Calculated properties

r²SCAN predicts that H-phase Ti2AlN has a modulus of rigidity (G) of 130 GPa and an elastic modulus of 311 GPa. Experimentally, it has a shear modulus of 112 GPa (ultrasonic pulse echo) and a Young's modulus of 286 GPa (MAX phase, hexagonal).

a dielectric-dependent hybrid+SOC predicts that La0.5Bi0.5ScO3/CaSnO3 on La0.5Bi0.5ScO3(001) has a valence band offset Ev(first layer) − Ev(second layer) of 1.59 eV, a calculated Eg(first layer) of 3.84 eV and a calculated Eg(second layer) of 4.59 eV.

r²SCAN gives a (101) slab of tetragonal Sr2BeSi2O7 (space group P-42_1m, tetragonal) a surface energy per unit area of 1.06 J/m².

r²SCAN+rVV10 gives Ta2Si (101) [I4/mcm] deposited on Mg2Ge (111) [Fm-3m] a d_min (film–substrate) of 2.61 Å and an interface dipole of 1.04 eV.